First-principles data

Task: estimate the r2SCAN meta-GGA result for NaCl-type sodium iodide.
Answer: electronic dielectric constant 3.16
Measurements on NaI (Fm-3m) find an electronic permittivity of 2.93.

Task: estimate the HSEsol result for γ-copper(I) bromide (F-43m).
Answer: second-order elastic constant C33 59.0 GPa, second-order elastic constant C44 18.7 GPa and second-order elastic constant C66 18.7 GPa
Experimentally, it has a C44 of 14.7 GPa.

Q: What does rev-vdW-DF2 give for ZrCl3 (P63/mcm)?
A: The V/N is 26.4 Å³ per atom.
As measured, ZrCl3 (C2/m) has a volume of 40.84 Å³/atom (diffraction).

Q: What does MACE-MPA-0 (a learned potential that was trained on PBE), at its own relaxed structure and not DFT's give for δ-yttrium dihydride?
A: The V/N is 11.9 Å³ per atom.
Measurements on it find a volume of 11.71 Å³/atom (diffraction).

Task: estimate the mTASK result for beta-ruthenium tetraphosphide (on the r2SCAN structure).
Answer: calculated Eg^dir 1.80 eV
In experiments on RuP4 (P-1), the band gap is 0.64 eV (h, triclinic, powder, 400 to 550 K, thermal gap, twice the resistivity activation energy, resistivity vs temperature).

Task: estimate the evGW0 result for K2Sn2S5 (C2/c) (on the r2SCAN+rVV10 structure).
Answer: calculated Eg^dir 3.16 eV

Task: estimate the r²SCANh result for O'3-NaNiO2 (C2/m).
Answer: bulk modulus K 134 GPa
As measured, it has a bulk modulus of 119.6 GPa (monoclinic Jahn-Teller distorted layered, 290 K, high-pressure neutron powder diffraction).

Task: estimate the BLYP result for BiTeCl (P63mc) (remark: it relaxed far from the starting structure).
Answer: a 4.431 angstrom and c lattice constant 18.996 angstrom
In the lab, it shows a = 4.241 Å.

Q: What does r2SCAN meta-GGA give for Rb2AgVS4 (Fddd)?
A: The V/N is 28.6 Å³ per atom.
Experiment gives it a volume of 28.16 Å³/atom (diffraction).

Q: What does r²SCAN+rVV10 give for LuNi (Pnma)?
A: The cohesive energy E_coh is 5.20 eV/atom.

Q: What does revPBE give for wurtzite ZnO (P63mc)?
A: The longitudinal sound speed cl is 5.73 km/s, the transverse sound speed cT is 2.79 km/s and the θD is 400 K.
When ZnO (P63mc) is measured, the longitudinal speed of sound is 6400 m/s (hexagonal, point group 6mm, single crystal, extensional mode), the transverse speed of sound is 2.86 km/s (298 K) and the Debye temperature is 416 K (wurtzite, extrapolated to 0 K).

Q: What does HSEsol give for 211 MAX phase Ta2AlC?
A: The G (polycrystalline average) is 134 GPa, the aggregate Young's modulus is 332 GPa, the Poisson coefficient ν in the isotropic approximation is 0.240, the second-order elastic constant C11 is 363 GPa, the second-order elastic constant C12 is 138 GPa and the second-order elastic constant C13 is 137 GPa.
Measurements on it find a shear modulus of 121 GPa (211 MAX phase), a Young's modulus of 292 GPa (polycrystal, experiment) and a Poisson's ratio of 0.2 (211 MAX phase).

Task: estimate the r²SCANh result for thiospinel manganese thiochromite.
Answer: V/N 18.6 Å³ per atom
As measured, it has a volume of 18.45 Å³/atom (diffraction).

Q: What does revPBE+D3 give for palladium hydride (PdH) (Fm-3m)?
A: The second-order elastic constant C33 is 246 GPa, the second-order elastic constant C44 is 73.0 GPa and the second-order elastic constant C66 is 73.0 GPa.

Q: What does HSE06+D3 give for gamma-titanium aluminide?
A: The spin magnetic moment of Ti is 0.95 Bohr magnetons.

Q: What does HSEsol give for c-boron arsenide?
A: The total (electronic + ionic) dielectric constant is 9.0.